Calculated properties

Compound; Space group; Theory; Mean atomic volume [Å³/atom]; experimental value
KZnP; P-6m2; PET-OMat-S (machine-learned potential); 25.1; KZnP (P63/mmc): volume 24.48 Å³/atom (diffraction)
Pd₄Cu; I4/mmm; PBEsol; 13.9; -
ordered In₀.₇₅Ga₀.₂₅Se; Pm3̄m; HSE06; 24.2; -
Hf₂Zr₃Al; Amm2; PET-OMAD-S (machine-learned potential); 21.0; -
Sc4Ir3RhPt4Zn4; P-43m; PBEsol; 14.9; -
Na₅SbO₅; C2/m; MACE-MPA-0 (machine-learned potential); 13.6; -
ordered Mo₀.₅W₀.₅Au₂; Amm2; PBEsol; 16.3; -
Mg₂NF; I4₁/amd; WC; 11.2; volume 11.00 Å³/atom (diffraction)
Zr₃Ni₄Ge₄; Immm; PBEsol; 14.7; -
AlBiTaNbO₈; P2; WC; 11.9; -
FrAg₂CuTe₂; C2/m; r2SCAN; 38.8; -
MgLaY; I4mm; PBEsol; 30.0; -